DFT results

Crystal & Symmetry & System & Functional & Remark & Result & experimental value \\
\hline
ScZr2Cu3Al3 & Amm2 & - & PET-MAD-S 1.6 (machine-learned potential) & - & lowest Γ-point phonon frequency excluding acoustic modes (imaginary reported as negative) 136.1 1/cm & - \\
scandium gallium nitride (Sc$_3$Ga$_2$N$_5$) & I$\bar{4}$m2 & at the lattice parameters of In$_3$Ga$_2$N$_5$ & HSE06 & - & computed lowest direct bandgap 3.204 eV & - \\
LiAgB$_2$S$_4$ & I$\bar{4}$ & - & PET-MAD-S 1.6 (machine-learned potential) & - & lowest Γ-point phonon frequency excluding acoustic modes (imaginary reported as negative) 82.63 1/cm & - \\
intermetallic Nb$_3$Pd$_2$ & I4/mmm & - & HSE03 & - & computed electronic band gap 0.0 eV & - \\
intermetallic Ta$_5$Nb & P$\bar{3}$m1 & - & BEEF-vdW & - & average volume per atom 18 Å3/atom & - \\
SnNi$_2$SeS$_2$ & C2/m & - & r2SCAN & - & unit-cell edge length a 12.31 Å; cell parameter along the b axis 6.716 Å; unit-cell parameter c 5.190 Å; mass per unit volume 5.873 g/cm^3; average distance from each atom to its closest neighbor 2.344 Å; conventional unit cell angle β 91.78 deg & - \\
Si$_2$C$_3$ & C2/m & +2% strain along [100], no Poisson relaxation & B1WC & - & computed lowest direct bandgap 2.687 eV & - \\
VMo$_2$Si$_3$C$_6$ & P3m1 & under uniaxial strain of +3% in the [1$\bar{1}$00] direction & LDA & - & D(E) averaged from about 0.4 eV below to about 0.4 eV above E$_F$ 0.325 states/eV per atom & - \\
PtGeO & Pca2$_1$ & - & MACE-MPA-0 (machine-learned potential) & - & B$_0$ 122 GPa & - \\
intermetallic Ti$_4$MoPt$_3$ & P4/mmm & - & EAM (force field) & doubtful: it relaxed to a cell whose proportions differ from the given one's by over 8% & B$_0$ 170 GPa & - \\
intermetallic Nb$_3$RhCo$_4$Ir$_4$ & P2/m & - & PBEsol & - & E$_{form}$ -0.4 eV per atom & - \\
MoRhCo & P21/m & - & PBEsol & - & ⟨d$_{NN}$⟩ (Rh site, 12-fold coordination) 2.638 Å & - \\
SC16 gallium arsenide & - & ε$_{biax}$ = +2.4% in the (001) plane & r2SCAN+D3(BJ)-ATM & - & average volume per atom 22 Å3/atom & unstrained GaAs (F-43m): volume = 22.59 Å³/atom (diffraction) \\
barium molybdenum sulfide (BaMoS$_4$) & I4$_1$/a & +2.4% equibiaxial strain in (001), other strain components zero & HSE06 & - & average distance from each atom to its closest neighbor 2.369 Å; shortest center-to-vertex distance in the S coordination polyhedron 2.179 Å; longest S bond length in the first coordination shell 2.179 Å & - \\
IrBO$_3$ & R$\bar{3}$c & - & DD-r2SCANH & - & computed electronic band gap 3.5 eV & - \\
Pt3AgAu & P1 & - & N12 & doubtful: it includes the strain energy of another functional's geometry & energy difference ΔE with respect to the Cm ordered configuration -0.421 meV atom⁻¹ & - \\
WPd6Ga & P4/mmm & +2% biaxial strain in the (100) plane & PBEsol & - & average volume per atom 15 Å3/atom & - \\
palladium silicide (Pd$_3$Si$_4$) & R$\bar{3}$m & - & optB88-vdW & - & D(E) averaged from about 0.2 eV below to about 0.2 eV above E$_F$ 0.344 states/eV per atom & - \\
CuCr$_2$IO$_6$ & R3 & - & HSE06 & - & maximum local spin moment 2.590 μ_B & - \\
Pt4NiHg & P4/mmm & - & PBEsol & - & B$_0$ 233 GPa & - \\
Al$_2$SbP & I$\bar{4}$2d & pressurized to 0.5 GPa & PBEsol & - & lowest photon energy hν with α ≥ 10 μm⁻¹ 2.235 eV; reflectivity R(λ = 589 nm) 35.59 %; n(589 nm) 3.921; optical extinction coefficient at a wavelength of 589 nm 0.363; n(193 nm) 0.978; optical extinction coefficient at a wavelength of 193 nm 2.515 & - \\
elpasolite cesium sodium scandium chloride & - & ε$_{biax}$ = -1% in the (001) plane & r2SCAN & doubtful & directionally averaged hole effective mass (harmonic mean) 1.703 m₀ & - \\
Li2GeCl4 & I4/mmm & - & SCAN & - & average electron effective mass 0.23 m₀ & - \\
LaGeO2Br & I4mm & - & r2SCAN & - & average electron effective mass 0.65 m₀ & - \\
titanium vanadium telluride (Ti$_2$VTe$_4$) & P$\bar{1}$ & +2.4% equibiaxial strain in (001), other strain components zero & PBEsol & - & total magnetic moment per atom 0.0 μ_B/atom & - \\
thortveitite-type indium germanate & C2/m & ε$_{biax}$ = -1.2% in the (100) plane & MACE-MPA-0 (machine-learned potential) & - & average volume per atom 13 Å3/atom & unstrained In2Ge2O7 (C2/m): volume = 12.73 Å³/atom (300 K, diffraction) \\
intermetallic Ti$_2$MoPt & P4/mmm & - & r2SCAN & - & mass per unit volume 10.30 g/cm^3; average distance from each atom to its closest neighbor 2.710 Å; unit-cell edge length a 3.168 Å; unit-cell parameter c 6.213 Å; ⟨d$_{NN}$⟩ (Pt site, 14-fold coordination) 2.926 Å & - \\
TlSbF8 & Amm2 & - & GW (G₀W₀@r2SCAN) & - & lowest photon energy hν with α ≥ 10 μm⁻¹ 6.492 eV; reflectivity R(λ = 589 nm) 4.335 %; n(589 nm) 1.526; optical extinction coefficient at a wavelength of 589 nm 0.000; n(193 nm) 1.733; optical extinction coefficient at a wavelength of 193 nm 0.146 & - \\
PbSiP$_2$ & P3m1 & ε$_{biax}$ = -3% in the (0001) plane & rev-vdW-DF2 & - & relative change in the (0001) interplanar spacing 0.744 % & - \\
AgAlS2 & P3m1 & - & r2SCAN & - & E$_{form}$ -0.9 eV per atom & - \\
intermetallic TaPt$_5$ & P$\bar{6}$2m & - & PBEsol & - & D(E) averaged from about 0.2 eV below to about 0.2 eV above E$_F$ 0.686 states/eV per atom & - \\
Ni6ZnIn & P-6m2 & - & PET-OMat-S (machine-learned potential) & - & E$_{form}$ -0.1 eV per atom & - \\